* Sn3HgSeTe3 [Amm2]: DFT-LDA theoretical E_gap 0.00 eV
* cubic strontium fluoride(1 1 0) surface, 12.0 Å film: DFT (PBEsol) theoretical E_gap 5.68 eV
* TiSiC2 [P63mc]: RPBE theoretical E_gap 1.25 eV
* WMoSe3Te, atomically thin sheet: optB86b-vdW theoretical E_gap 1.30 eV
* aluminium tantalate(0 0 1) surface [C2/m], 18.6 Å film: PBE0@PBE theoretical E_gap 6.39 eV
* TiClF(11-20) surface [P63/mmc], 6.1 Å film: DFT (PBEsol) theoretical E_gap 0.00 eV
* BaSrO4 [Pmn21]: HSE06@PBE theoretical E_gap 4.37 eV
* tin(IV) sulfide(1 1 0) surface [Pa-3], 9.0 Å film: revTPSS (remark: doubtful: the cells may differ in a second way, such as a distortion that only some of them made, so their differences needn't come from the stated change) theoretical E_gap 0.00 eV [experiment: SnS2 (P-3m1): band gap 2.1 eV (n-type)]
* CuSi2N3(1 1 0) surface [Cmc21], 14.2 Å film: DFT (PBEsol) theoretical E_gap 2.16 eV
* Mg3Sn2PbS3Se3 [Cm]: DFT (PBE) theoretical E_gap 0.58 eV
* Co2Al5(0 0 1) surface [C2/m], 11.9 Å film: DFT-LDA theoretical E_gap 0.00 eV
* potassium metal(1 1 1) surface [Im-3m], 10.6 Å film: DFT (PBE) theoretical E_gap 0.00 eV [experiment: bulk K (Im-3m): band gap 0 eV (a metal, no gap)]